At the r²SCAN level, orthorhombic Sn3Pb3STe5 (Pmmm, no. 47) shows a volume of 32.4 Å³ per atom.

At the r²SCAN level, tetragonal strontium zirconium tin oxide Sr2ZrSnO6 (I4/m, no. 87) (+0.75% equibiaxial strain in (001)) shows a volume of 13.8 Å³ per atom.

At the GGA-PBEsol level, perovskite potassium trifluorozincate (Pm-3m, no. 221) (ε_[001] = +1%, uniaxial) shows a volume of 13.4 Å³ per atom. Experimentally, unstrained KZnF3 (Pm-3m) has a volume of 13.29 Å³/atom (diffraction).

At the GGA-PBEsol level, rhombohedral titanium vanadium nitride Ti4VN5 (R-3m, no. 166) shows a volume of 9.1 Å³ per atom.

According to GGA-PBE, cubic ordered GeSe0.25S0.75 (Pm-3m, no. 221) has a volume of 20.8 Å³ per atom.

At the vdW-DF-cx level, hexagonal MoNbSe2Te2 (P-6m2, no. 187) (at 3 gigapascals) shows a volume of 22.0 Å³ per atom.

At the GGA-PBEsol level, orthorhombic ordered Ba0.5Sr0.5Hf0.5Zr0.5O3 (Pmmm, no. 47) shows a volume of 14.2 Å³ per atom.

At the r2SCAN+D3(BJ) level, cubic aluminum trifluoride shows a volume of 11.8 Å³ per atom. Experimentally, AlF3 (R-3c) has a volume of 10.92 Å³/atom (diffraction).

At the GGA-PBEsol level, wurtzite beryllium telluride shows a volume of 22.1 Å³ per atom.

According to SevenNet-l3i5 (machine-learned potential), rhombohedral IrCoGe2Si2 (R-3m, no. 166) has a volume of 15.1 Å³ per atom.

At the GFN1-xTB (tight binding) level, 2H-SiC (P63mc) (-1% biaxial strain in the (11-20) plane) shows a volume of 11.2 Å³ per atom. Measurements on unstrained SiC (P63mc) find a volume of 10.34 Å³/atom (diffraction).

At the GGA-PBEsol level, monoclinic ruthenium gold aluminum boride Ru3AuAlB7 (Pm, no. 6) (+2% equibiaxial strain in (001)) shows a volume of 10.2 Å³ per atom.

At the GGA-PBEsol level, Ag3CuNi2Sn2 (P-4m2) (-0.8% biaxial strain in the (001) plane) shows a volume of 15.3 Å³ per atom.

According to GGA-PBE, trigonal ordered In0.5Ga0.5P (P3m1, no. 156) has a volume of 23.6 Å³ per atom.

At the rigid-ion Morse (force field) level, orthorhombic ordered Mg0.5Zn0.5O (Cmmm, no. 65) (-0.8% equibiaxial strain in (001)) shows a volume of 12.3 Å³ per atom.

According to GGA-PBE, rock-salt tin monotelluride has a volume of 32.7 Å³ per atom. In the lab, SnTe (Fm-3m) shows a volume of 31.45 Å³/atom (diffraction).